rhombohedral GaInSc2N4 (space group R-3m, rhombohedral) by hybrid DFT (HSE06) -> calculated band gap 2.88 eV
Si2CN4 (space group Aea2), +2.4% uniaxial strain along [100] by GFN1-xTB (tight binding) -> lowest optical phonon at the zone centre (negative if imaginary) 126.7 cm⁻¹
beta-Zn2P2O7 (space group C2/m, monoclinic) by optB88-vdW+U -> volume 10.5 Å³ per atom; vs lab value: Zn2P2O7 (C2/c): volume = 11.02 Å³/atom (350 K, diffraction)
cubic Sc6Mg2CO (space group Fm-3m, cubic) by AM05 -> density of states within about 0.2 eV of the Fermi level 1.112 states/eV per atom
tetragonal ZnMoNbTi (space group P4mm, tetragonal) by N12 -> volume 15.8 Å³ per atom
CuGaS2 (space group R-3m) by PET-OMAD-S (machine-learned potential) -> volume 18.9 Å³ per atom; vs lab value: CuGaS2 (I-42d): volume = 18.75 Å³/atom (diffraction)
tetragonal Mg2Sr2SiGe (space group P4mm, tetragonal), -2.25% uniaxial strain along [110], other dimensions held by TM -> density of states within about 0.2 eV of the Fermi level 0.102 states/eV per atom, energy relative to the unstrained cell 3.927 meV/atom, uniaxial stress, positive in tension -2.402 GPa
Pt4Ni6LiAu (space group I4/mmm) by DFT (PBEsol) -> transverse speed of sound in a polycrystal 2.526 km/s, elastic Debye temperature 360.1 K
tetragonal SnPdCa2 (space group P4/mmm, tetragonal) by PET-OMAD-S (machine-learned potential) -> bulk modulus 47 GPa
tetragonal NiTi2 (space group I4/mmm, tetragonal), +2.4% biaxial strain in the (001) plane by DFT (PBEsol) (remark: without LO-TO splitting) -> highest zone-center phonon 322 cm⁻¹
trigonal ZrHf3C2S2 (space group P3m1, trigonal) by DFT-LDA -> density of states within about 0.2 eV of the Fermi level 0.195 states/eV per atom
trigonal AlZn2 (space group P-3m1, trigonal) by r2SCAN-L -> calculated band gap 0.00 eV